Simulation summary

Within SevenNet-0 (machine-learned potential), Ge1 P4 Pb1 Zn2 [I-4, #82] is found to have an average volume per atom of 22.9 Å³/atom.
Within r2SCAN+D3(BJ), Sc2S3 [Fddd] is found to have an average volume per atom of 20.9 Å³/atom.
Within r2SCAN, As2 Ga2 N1 Sb1 [Imm2, #44] is found to have an average volume per atom of 20.8 Å³/atom.
intermetallic NbAg2 [P6/mmm, #191] was studied in PBEsol, where its average volume per atom equals 16.7 Å³/atom.
Within rev-vdW-DF2, tungsten diselenide (WSe2) [P-6m2, #187] is found to have an average volume per atom of 21.3 Å³/atom. Experimentally, WSe2 (P63/mmc) has a volume of 20.15 Å³/atom (diffraction).
tetragonal tungsten trioxide [P4/ncc, #130] was studied in PET-OMAD-S (machine-learned potential), where its average volume per atom equals 13.7 Å³/atom. In experiments on WO3 (P4/ncc), the volume is 13.74 Å³/atom (diffraction).
Within PBEsol, ordered Hf0.75Zr0.25O2 [Cm, #8] is found to have an average volume per atom of 9.7 Å³/atom.
Al1 H1 Rb1 Sb1 [P6_3mc, #186] was studied in revTPSS, where its average volume per atom equals 27.6 Å³/atom.
LuPd3Au [P1] (P1 order with 39% unlike pairs) was studied in PBEsol, where its average volume per atom equals 16.6 Å³/atom.
As1 Ga5 N2 P2 [Imm2, #44] (+1% axial strain in the [010] direction) was studied in MACE-MPA-0 (machine-learned potential), where its average volume per atom equals 17.4 Å³/atom.
intermetallic CrPt [Pmma, #51] (-2% isotropic strain within the (001) plane) was studied in r2SCAN, where its average volume per atom equals 14.1 Å³/atom.
Pb2BiTaO6 [Pmm2] was studied in PBEsol, where its average volume per atom equals 16.7 Å³/atom.
Within r2SCAN, intermetallic SrScPt2Ga2 [P-3m1, #164] is found to have an average volume per atom of 20.7 Å³/atom.
Within r2SCAN, hcp hafnium is found to have an average volume per atom of 22.2 Å³/atom. In the lab, Hf (P63/mmc) shows a volume of 22.38 Å³/atom (diffraction).
lanthanum palladium aluminum silicide (La2Pd4Al3Si) [P-4m2, #115] (+2.4% isotropic strain within the (100) plane) was studied in r2SCAN+SOC, where its average volume per atom equals 19.9 Å³/atom.
C22H32Te4 [P-1, #2] was studied in r2SCAN+D3(BJ), where its average volume per atom equals 10.3 Å³/atom.
Within r2SCAN+D3(BJ), niobium diselenide (NbSe2) [P6_3/mmc, #194] (+1.5% axial strain in the [1-100] direction) is found to have an average volume per atom of 21.8 Å³/atom. In experiments on unstrained NbSe2 (P-6m2), the volume is 21.56 Å³/atom (diffraction).
ordered Sn0.375Ge0.3125Si0.3125 [P3m1, #156] (+1% isotropic strain within the (0001) plane) was studied in PET-OMat-S+D3(BJ) (machine-learned potential), where its average volume per atom equals 27.0 Å³/atom.
Within MACE-MPA-0 (machine-learned potential), diyttrium carbide electride [R-3m, #166] is found to have an average volume per atom of 23.3 Å³/atom. In the lab, it shows a volume of 22.71 Å³/atom (diffraction).
Within PBEsol, Ca2Ni4AgSn3 [P-4m2] is found to have an average volume per atom of 18.9 Å³/atom.
Within PBEsol, Cu1 K1 P1 S4 [I-4, #82] is found to have an average volume per atom of 24.6 Å³/atom.
ordered Ti0.5Zr0.5O2 [C2/m, #12] (+3% axial strain in the [001] direction) was studied in rigid-ion Morse (force field), where its average volume per atom equals 13.7 Å³/atom.
Within PBEsol, indium gold antimonide (InAuSb) [F-43m, #216] is found to have an average volume per atom of 24.6 Å³/atom.
Within r2SCAN+D3(BJ), C4H6N2S2Ge [Pmmn, #59] is found to have an average volume per atom of 13.1 Å³/atom.
lithium zirconium iridium silicide (LiZrIrSi) [F-43m, #216] was studied in r2SCAN, where its average volume per atom equals 14.8 Å³/atom.
Within PET-OMat-S (machine-learned potential), silver cadmium tin telluride (Ag2CdSnTe4) [I-42m, #121] (+1% axial strain in the [001] direction) is found to have an average volume per atom of 35.0 Å³/atom.
ordered Cd0.75Zn0.25S0.25Se0.75 [P3m1, #156] was studied in Stillinger-Weber (force field), where its average volume per atom equals 25.5 Å³/atom.
NaCl-type gallium telluride was studied in LDA, where its average volume per atom equals 24.4 Å³/atom. Experiment gives GaTe (C2/m) a volume of 29.94 Å³/atom (diffraction).
Within HSE06, Rh4Ni3PtGe4 [P-43m] (at 9 GPa) is found to have an average volume per atom of 14.0 Å³/atom.
Within HSE06, KCO2H [Cmcm, #63] (+1% isotropic strain within the (100) plane) is found to have an average volume per atom of 14.5 Å³/atom.
Within HSE06, intermetallic MnIrNiAl [Pmmm, #47] (remark: doubtful: it relaxed to a cell whose proportions differ from the given one's by over 8%) is found to have an average volume per atom of 13.3 Å³/atom.
ordered Sc0.5Ga0.5N [R-3m, #166] was studied in r2SCAN, where its average volume per atom equals 10.4 Å³/atom.